{"formula": "scheelite-type ScVO4", "sg": "I41/a", "case": "-1.5% biaxial strain in the (001) plane", "xc": "r2SCAN", "remark": "without LO-TO splitting", "maximum zone-center phonon frequency (no LO-TO splitting) [cm-1]": 856, "experiment": "unstrained ScVO4 (I41/a): highest zone-centre phonon = 826.1 cm⁻¹ (powder, Raman)"}